First-principles data

Calculations on Hf2ZrCN2 in P-3m1 with r2SCAN yield a lattice constant a of 3.239 Å, a lattice constant c of 7.928 Å, a density of 11.26 g/cm³ and a mean distance to the nearest neighbour of 2.287 Å.
Calculations on Eu6FeNiTl in Immm with PBE+U yield a lattice constant a of 10.20 Å, a lattice constant b of 10.60 Å and a lattice constant c of 10.98 Å.
Calculations on B27-TiB (-1% biaxial strain in the (001) plane) with PBEsol yield a lattice constant a of 6.000 Å, a lattice constant b of 3.004 Å, a lattice constant c of 4.547 Å, a density of 4.756 g/cm³, a mean distance to the nearest neighbour of 2.052 Å and a shortest distance from Ti to its first shell of neighbours of 2.314 Å. When TiB (Pnma) is measured, a = 6.14, c = 4.57 Å (polycrystal, Debye-Scherrer X-ray powder diffraction, on the paper's own axes). When unstrained TiB (Pnma) is measured, the density is 4.57 g/cm³.
With rev-vdW-DF2, we obtain for MoSeTe in P-6m2 (-1% biaxial strain in the (0001) plane) a lattice constant a of 3.382 Å, a lattice constant c of 13.61 Å, a density of 7.456 g/cm³, a mean distance to the nearest neighbour of 2.632 Å, a shortest distance from Mo to its first shell of neighbours of 2.557 Å and a longest distance from Mo to its first shell of neighbours of 2.707 Å.
Calculations on PbAl2HfO6 in I-42m (at 10 GPa) with PBEsol yield a lattice constant a of 5.122 Å, a lattice constant c of 7.524 Å, a density of 9.012 g/cm³, a mean distance to the nearest neighbour of 1.970 Å, a shortest distance from O to its first shell of neighbours of 1.881 Å and a longest distance from O to its first shell of neighbours of 2.097 Å.
Calculations on tetradymite-type Sb2SeTe2 (-1% biaxial strain in the (0001) plane) with PBE+D3(BJ) yield a lattice constant a of 4.146 Å, a lattice constant c of 29.62 Å, a density of 6.526 g/cm³, a mean distance to the nearest neighbour of 2.978 Å, a shortest distance from Se to its first shell of neighbours of 2.985 Å and a longest distance from Se to its first shell of neighbours of 2.985 Å. Experiment gives unstrained Sb2SeTe2 (rhombohedral tetradymite, R-3m) a = 4.178, c = 29.896 Å (300 K, hexagonal setting, powder XRD).
Calculations on 1T-NbTe2 in P-3m1 with PBE+D3(BJ) yield a lattice constant a of 3.634 Å, a lattice constant c of 6.585 Å, a density of 7.675 g/cm³, a mean distance to the nearest neighbour of 2.789 Å, a shortest distance from Nb to its first shell of neighbours of 2.789 Å and a longest distance from Nb to its first shell of neighbours of 2.789 Å. Experimentally, NbTe2 (C2/m) has a density of 7.6 g/cm³. Experimentally, NbTe2 (P-3m1) has a = 3.66 Å (nanostructure).
With PBEsol, we obtain for WMo2N3 in P-3m1 (+0.8% biaxial strain in the (0001) plane) a lattice constant a of 2.855 Å, a lattice constant c of 16.95 Å, a density of 11.59 g/cm³, a mean distance to the nearest neighbour of 2.165 Å, a shortest distance from Mo to its first shell of neighbours of 2.159 Å and a longest distance from Mo to its first shell of neighbours of 2.186 Å.
Calculations on ordered Ba0.5Sr0.5F2 in R-3m with PBE yield a lattice constant a of 4.297 Å, a lattice constant c of 20.98 Å, a density of 4.469 g/cm³ and a mean distance to the nearest neighbour of 2.570 Å.
Calculations on Ga4Al2P3As3 in P3m1 (-0.5% uniaxial strain along [11-20]) with r2SCAN yield a lattice constant a of 3.922 Å, a lattice constant c of 19.41 Å, a density of 4.191 g/cm³, a mean distance to the nearest neighbour of 2.396 Å, a shortest distance from As to its first shell of neighbours of 2.418 Å and a longest distance from As to its first shell of neighbours of 2.459 Å.
Calculations on thortveitite-type Mg2As2O7 in C2/m with PBE yield a lattice constant a of 6.647 Å, a lattice constant b of 8.656 Å, a lattice constant c of 4.830 Å, a density of 3.817 g/cm³, a mean distance to the nearest neighbour of 1.768 Å and a β of the conventional cell of 103.6 °. Experiment gives Mg2As2O7 (C2/m) a = 6.567, b = 8.524, c = 4.739 Å (X-ray diffraction, on the paper's own axes) and a density of 3.982 g/cm³ (thortveitite type, directly measured density).
With PBE, we obtain for InAl2N3 in Cm (-1.6% biaxial strain in the (100) plane) a lattice constant a of 12.18 Å, a lattice constant b of 3.202 Å, a lattice constant c of 7.621 Å, a density of 4.854 g/cm³, a mean distance to the nearest neighbour of 1.931 Å and a shortest distance from Al to its first shell of neighbours of 1.857 Å.
With PBEsol, we obtain for ordered Sn1.5Ge0.5SiN4 in Pm (-1.5% biaxial strain in the (010) plane) a lattice constant a of 8.123 Å, a lattice constant b of 3.200 Å, a lattice constant c of 8.179 Å, a density of 5.317 g/cm³, a mean distance to the nearest neighbour of 1.832 Å and a shortest distance from N to its first shell of neighbours of 1.717 Å.
Calculations on AuCuSn2 in Imm2 (+1% biaxial strain in the (010) plane) with PBEsol yield a lattice constant a of 4.269 Å, a lattice constant b of 20.97 Å, a lattice constant c of 7.423 Å, a density of 9.956 g/cm³, a mean distance to the nearest neighbour of 2.647 Å and a shortest distance from Au to its first shell of neighbours of 2.610 Å.
Calculations on LiLu4Mn3Sn4 in Cm with PBE yield a lattice constant a of 16.42 Å, a lattice constant b of 9.414 Å, a lattice constant c of 6.610 Å and a β of the conventional cell of 90.00 °.
With PBEsol, we obtain for a 2D sheet of In2GaSb3S9 a lattice constant a of 6.564 Å, a mean distance to the nearest neighbour of 2.567 Å and a height between the outermost atoms of 6.109 Å.